PBE predicts that Al4In2P3As3 (space group Cm) has a volume per atom of 23.9 Å^3/atom. PBE predicts that the (10$\bar{1}$0) surface plane of WVN$_2$ (space group P$\bar{3}$m1, #164) (film thickness 4.9 Å) has a WF of 4.63 eV. rVV10 gives As substituting for Se in PdSe2 (space group Pbca) (1 in 16) a substitutional energy of -0.24 eV. PBE gives germanium-site lead in MoGeSi (space group I4mm, #107) (1 of 9 replaced) a lattice constant a of 3.301 angstrom, a c lattice constant of 8.190 angstrom, an avg. dopant–NN distance (10 neighbors) of 2.790 angstrom and a relative change in volume per atom of 2.753 %. PBEsol predicts that germanium-site arsenic in ThRu$_2$Ge$_2$ (space group I4/mmm, #139) (1 of 10 replaced) has a density of states within about 0.4 eV of the Fermi energy of 0.481 states/eV per atom. PET-OMat-S (machine-learned potential) gives HfTa$_2$C$_3$ (space group Immm, #71) a volume per atom of 11.6 Å^3/atom. optB88-vdW gives the (11$\bar{2}$0) surface plane of ZnSiN$_2$ (zinc silicon nitride) (space group R3m, #160) (film thickness 9.2 Å) a calculated electronic band gap of 1.31 eV. HSE06@PBE gives the (100) surface plane of monoclinic aluminum niobate (film thickness 5.8 Å) a VBM depth below vacuum of 8.82 eV. PBEsol gives I substituting for Se (site 2 of 2) in Zn2SSe (space group P3m1) (1 in 8) a calculated widest band gap in the vicinity of the Fermi level of 1.401 eV and a calculated energy gap between occupied and unoccupied states of 0.000 eV. PBE gives cadmium germanium phosphide chalcopyrite a volume per atom of 23.1 Å^3/atom. In the lab, CdGeP2 (I-42d) shows a volume of 22.15 Å³/atom (diffraction). r2SCAN predicts that the (100) surface plane of IrSbTe (space group Pca2$_1$, #29) (film thickness 16.0 Å) (remark: doubtful: it includes the strain energy of another functional's geometry) has an E$_{surf}$ of 1.10 J m-2. PET-OMat-S (machine-learned potential) gives the (010) surface plane of ZrGe$_2$ (zirconium digermanide) (space group Cmcm, #63) (film thickness 14.9 Å) an E$_{surf}$ of 1.18 J m-2. LAK predicts that a neutral lanthanum vacancy in LaFeSi (space group P4/nmm, #129) (cell size N$_{atoms}$ = 24) has a density of states within about 0.4 eV of the Fermi energy of 0.717 states/eV per atom. r2SCAN+rVV10 gives the (10$\bar{1}$0) surface plane of cinnabar-type mercury selenide (space group P3$_1$21, #152) (film thickness 6.2 Å) an electron affinity χ of 4.48 eV. PBEsol gives In$_2$GaP$_3$ (space group Imm2, #44) a volume per atom of 23.5 Å^3/atom. rev-vdW-DF2 gives a neutral Mo-on-W antisite in WMoP2Cl2 (space group P3m1) (under +2.25% of biaxial strain in the (0001) plane, 24-atom cell) a calculated widest band gap in the vicinity of the Fermi level of 0.376 eV and a calculated energy gap between occupied and unoccupied states of 0.376 eV.